niobium(V) fluoride (C2/m, No. 12); vdW-DF2; lattice constant a: 9.666 Å; lattice constant b: 14.604 Å; lattice constant c: 5.092 Å; cell angle β: 97.43 degrees; vs observed: a = 9.486, b = 14.297, c = 4.989 Å (single crystal, 100 K, single-crystal XRD, on the paper's own axes)
orthorhombic BaBr2 (Pnma); RPBE; lattice constant a: 8.532 Å; lattice constant b: 5.276 Å; lattice constant c: 10.440 Å; vs observed: a = 8.276, b = 4.956, c = 9.919 Å (diffraction, on the paper's own axes)
pyrite-type nickel disulphide; r2SCAN (remark: in its own antiferromagnetic order); magnetic moment: 0.00 μB per atom
beta-ruthenium tetraphosphide (P-1, No. 2), geometry: r2SCAN; DD-RSH-CAM with spin-orbit coupling; calculated least direct gap: 1.99 eV; vs observed: band gap 0.64 eV (h, triclinic, powder, 400 to 550 K, thermal gap, twice the resistivity activation energy, resistivity vs temperature)
P-phase sodium niobium oxide; vdW-DF2; lattice constant a: 5.607 Å; lattice constant b: 5.702 Å; lattice constant c: 15.725 Å; vs observed: a = 5.503, b = 5.568, c = 15.516 Å (diffraction, on the paper's own axes)
defect chalcopyrite zinc gallium sulfide, geometry: r2SCAN; PBE0; calculated band gap: 4.22 eV
Ba2ZnSi2O7 (C2/c, No. 15); RPBE; volume: 15.9 Å³ per atom; vs observed: volume 14.81 Å³/atom (293 K, diffraction)
CeRhAs (Pnma, No. 62); vdW-DF3-opt2; isotropic shear modulus: 34.2 GPa; isotropic Young's modulus: 92.8 GPa; isotropic Poisson's ratio: 0.356; elastic constant C11: 95.2 GPa; elastic constant C12: 69.1 GPa; elastic constant C13: 86.0 GPa
AgPd(IO3)3 (P-1, No. 2); MS2; volume: 15.7 Å³ per atom; vs observed: volume 15.61 Å³/atom (173 K, diffraction)
CsLu7S11 (Cmce, No. 64); r2SCAN+D3; lattice constant a: 15.158 Å; lattice constant b: 13.291 Å; lattice constant c: 18.696 Å; vs observed: a = 15.228, b = 13.357, c = 18.777 Å (293 K, diffraction, on the paper's own axes)
alpha-PdSn2; optB88-vdW; formation energy: -0.36 eV per atom; vs observed: formation enthalpy -150 kJ/mol (at 300 K, by direct drop calorimetry)
triclinic CuWO4 (P-1); r2SCAN; isotropic shear modulus: 57.5 GPa; isotropic Poisson's ratio: 0.291; elastic constant C11: 193 GPa; elastic constant C12: 111 GPa; elastic constant C44: 77.6 GPa; elastic constant C66: 76.6 GPa
thallous oxide (R-3m, No. 166); optB88-vdW; calculated least direct gap: 0.62 eV
δ-TiH2 (Fm-3m); BEEF-vdW; volume: 7.2 Å³ per atom; vs observed: volume 7.25 Å³/atom (diffraction)
tetragonal magnesium difluoride; r2SCAN (remark: the highest polar mode's); TO phonon at Γ: 461 cm⁻¹
LaPt (Cmcm, No. 63); r2SCAN; lattice constant a: 3.992 Å; lattice constant b: 11.156 Å; lattice constant c: 4.557 Å; vs observed: a = 3.974, b = 11.037, c = 4.558 Å (on the paper's own axes)
fluorite-type AuGa2; B3LYP; formation energy: -0.24 eV per atom
orthorhombic YFO; LAK (remark: without LO-TO splitting); highest zone-center phonon: 630 cm⁻¹
ErPdBi (F-43m); BEEF-vdW; bulk modulus: 76 GPa
dodecacalcium hepta-aluminate (I-4, No. 82); PET-MAD, harmonic, on a structure that the potential relaxed and DFT didn't (remark: without LO-TO splitting); highest zone-center phonon: 926 cm⁻¹
AgCd2GaS4 (Pmn21); PBE; formation energy: -0.59 eV per atom
Ce7Ni3 (P63mc, No. 186); PBE; bulk modulus: 51 GPa; vs observed: bulk modulus 24.6 GPa (298 K, isothermal)
strontium aluminum niobate (Fm-3m, No. 225); PBE0; static dielectric constant: 26.9; vs observed: static permittivity 25 (ceramic, microwave frequency)
delafossite LaCuO2 (R-3m, No. 166); B3LYP; calculated band gap: 4.44 eV
BaSnS2 (P21/c, No. 14); BLYP (remark: it relaxed far from the starting structure); formation energy: -1.39 eV per atom
chromium tetraphosphide (C2/c, No. 15); r2SCAN+rVV10 (remark: in its own antiferromagnetic order); magnetic moment: 0.00 μB per atom
TlAsS2 (P21/c, No. 14); HSE06; calculated least direct gap: 2.53 eV; vs observed: band gap 1.8 eV (lorandite)
ferroelectric tin hypothiodiphosphate; PBEsol; formation energy: -0.38 eV per atom
CeRhIn5 (P4/mmm, No. 123); LDA; isotropic shear modulus: 48.6 GPa; isotropic Young's modulus: 123 GPa; isotropic Poisson's ratio: 0.269; elastic constant C11: 158 GPa; elastic constant C12: 44.8 GPa; elastic constant C13: 62.0 GPa; vs observed: C11 146.7 GPa (tetragonal HoCoGa5 type, single crystal, 300 K, resonant ultrasound spectroscopy), C12 45.8 GPa (tetragonal HoCoGa5 type, single crystal, 300 K, resonant ultrasound spectroscopy), C13 54 GPa (tetragonal HoCoGa5 type, single crystal, 300 K, resonant ultrasound spectroscopy)
lawrencite (iron(II) chloride) (R-3m, No. 166); r2SCAN+D3 (remark: D3 may have made this false); volume: 21.2 Å³ per atom; vs observed: volume 21.91 Å³/atom (diffraction)
omeiite (OsAs2); BEEF-vdW; lattice constant a: 5.490 Å; lattice constant b: 6.278 Å; lattice constant c: 3.062 Å; vs observed: a = 5.406, b = 6.175, c = 2.994 Å (298 K, diffraction, on the paper's own axes)
L12 Zr3Al; AM05; volume: 20.3 Å³ per atom; vs observed: volume 21.18 Å³/atom (diffraction)